Simulation summary

Within r²SCAN+rVV10, K3AgTe2 in Ibam is found to have a calculated minimum direct energy gap of 2.42 eV.
Within r²SCAN+rVV10, GeOS in Cmc21 is found to have a magnetic moment per atom of 0.00 μ_B/atom.
Within r²SCAN+rVV10, CsCeIO6 in P312 is found to have an atomic volume of 20.0 A^3/atom.
Within PBEsol, harmonic, BaSmNi2O5 in P4/mmm is found to have a lowest Γ-point optical phonon frequency (PBEsol, negative if imaginary) of 85 cm^-1, a GGA-PBEsol frequency of the top Gamma-point phonon excluding the LO shift of 489 cm^-1, a PBEsol-calculated frequency of the lowest-lying cell-doubling phonon (negative for an unstable mode) of 56 cm^-1, a most negative phonon frequency (PBEsol, 0 if no imaginary modes) of 0 cm^-1, a PBEsol highest phonon frequency ω_max of 522 cm^-1 and an average phonon wavenumber in GGA-PBEsol of 285 cm^-1.
ScOsP in Pnma was studied in r2SCAN, where its ρ_calc equals 9.74 g/cm³, its energy relative to competing phases equals 66 meV/atom, its cohesive energy equals 6.24 eV per atom and its density of states at the Fermi level equals 0.26 per eV per atom.
Within r²SCAN, of the electrons alone, at long wavelengths, KNaAl2S4 in I-4 is found to have a linear birefringence of 0.041 and an optical index n of 1.953.
Within BSE on r²SCAN, (HF)2(CO2) in Cm is found to have an O K-edge XLD of 9.455 Mb and a BSE depth of the lowest-energy O K-edge XAS peak below the CBM of 6.3 eV.
Within r2SCAN, α-PbO2-type MgH2 is found to have an atomic volume of 9.8 A^3/atom. Experiment gives MgH2 (P42/mnm) a volume of 10.27 Å³/atom (diffraction).
Within r2SCAN, BaAg2InSn in I4mm is found to have a magnetic moment per atom of 0.00 μ_B/atom.
Within r²SCAN+D4, Lu2Se2ClF in Cmcm is found to have a low-frequency dielectric constant of 10.9.
Within r2SCAN, Na3MgPd2Cd4 in P4/mbm is found to have an energy width of the hyperbolic regime of 0.00 eV, a CIE 1976 a,b chroma of 7, a CIE L* of 90, a CIELAB a* of 1, a b* of 6 and a minimum ħω_p over polarizations of 4.10 eV.
RhAsS in Pmn21 was studied in r²SCAN+rVV10, where its atomic volume equals 16.7 A^3/atom.
Rh2Si in Pnma was studied in r2SCAN, where its ρ_calc equals 9.86 g/cm³, its energy relative to competing phases equals -33 meV/atom, its cohesive energy equals 5.93 eV per atom and its density of states at the Fermi level equals 0.75 per eV per atom. Experiment gives it a density of 9.899 g/cm³ (PbCl2 type, X-ray density).
Ni2PtSi in I4/mcm was studied in PBE, where its E_f equals -0.50 eV per atom.
Within r2SCAN, RbAu3Se2 in P-3m1 is found to have a low-frequency dielectric constant of 9.5.
Within r²SCAN, an upper bound, Pb2DySbO6 in R3 is found to have a potential well depth ΔE of the polar state of 1.2 meV/atom and a barrier height ΔE for switching the polarization from +P to −P of 6.7 meV/atom.